Calculated properties

[r²SCAN+rVV10] orthorhombic Au3BrSe2 in Cmcm, orthorhombic: mean atomic volume = 24.8 Å³/atom
[r²SCAN+rVV10] BiCdO2I in P4mm: mean atomic volume = 22.7 Å³/atom
[GGA-PBE] Li3N in P6/mmm: mean atomic volume = 11.1 Å³/atom; vs measured: volume = 11.36 Å³/atom (diffraction)
[r²SCAN] monoclinic Br4S2Ti3 in Cm, monoclinic: mean atomic volume = 24.9 Å³/atom